DFT results

CdSnO3 (space group Pnma)
functional: HSE
atomic volume: 12.1 Å^3/atom

RhPtGa(013) surface (space group Pnma, #62)
functional: RPBE
E_ads(C) from RPBE: 2.13 eV

Zr4MoGe3(411) surface (space group I4/mcm, #140)
functional: r²SCAN
electron work function: 3.74 eV

BaSrGeSi3 (space group Pnma, #62)
functional: r²SCAN
incompressibility: 38 GPa

BaLa2O4 (space group Cmcm, #63)
functional: r²SCAN
E_f: -3.41 eV atom⁻¹

CaMnO3 (space group Pnma, #62)
functional: r²SCAN
E_f: -2.62 eV atom⁻¹
lab value: formation enthalpy = -1238 kJ/mol, or -2.566 eV/atom (powder)

Zr3AsN3 (space group C2/m, #12)
functional: HSE
calculated smallest valence-to-conduction band separation at the same k-point: 1.19 eV

AlSb (space group F-43m, #216)
functional: r²SCANh
magnetization M: 0.00 μB per atom